First-principles data

Crystal	Space group	Case	Theory	Remark	net magnetic moment μ [μ_B/atom]	measured
LaCoAs	#109	in the LaRhAs lattice	DFT-r2SCAN	-	0.34	-
RhO2F6	#2	pressure: 4 GPa	HISS	-	0.11	-
Ni5Sn	#65	-	BLYP	-	0.10	-
PrAuSi	#186	-	optPBE-vdW	-	0.70	-
VFeF6	#148	+2% biaxial strain parallel to (0001)	optB88-vdW	-	0.38	-
HfMn2Pt9	P-3m1	-	DFT (LDA)	-	0.70	-
VCo2Al	#225	-	DFT-r2SCAN	-	0.50	saturation moment per atom = 0.4875 μB
Ir3WO8	Immm	-	HSE12	-	0.08	-
BeMn2O3	#44	in the BeZn2O3 lattice	DFT-PBEsol	-	1.64	-
CrFeCoPb	#216	-	DFT-r2SCAN	doubtful: the cells may be in different spin or electronic states, so their differences needn't come from the stated change	1.36	-
Ta2Ti3C2N3	P3m1	-	AM05	-	0.00	-
Ti3Cu2Zn	P4/mmm	on the lattice of Sc3Cu2Zn	DFT-HSE06	-	0.57	-
Mn3Zn2Al	Cmmm	-	DFT-r2SCAN	-	1.61	-
Fe6MnPdB4	#38	-	HISS	-	1.71	-
B2 NiMn	Pm-3m	+3% uniaxial strain along [111]	DFT (LDA)	-	2.16	-
RuCoAl	#63	-	rMGGAC	-	0.94	-
CsFeF6	#166	in the CsOsF6 lattice	rSCAN	-	0.38	-
Y6Co4NiPd	#139	+2.4% axial strain along [100] at fixed cross-section	DFT-PBEsol	-	0.18	-
Cs3CuF6	P-1	at 2 GPa	LDA+U	-	0.20	-
V2Co3	#139	-	DFT-r2SCAN	-	0.42	-
Heusler TiCo2Al	-	-	WC	-	0.24	saturation moment per atom = 0.177 μB (L2_1)
ZrTaFeAl3	#160	-	DFT-HSE06	-	0.53	-
CrRh4	#87	-	rev-vdW-DF2	-	0.31	-
Ce2TeH4	R-3m	-	DFT-PBEsol	-	0.29	-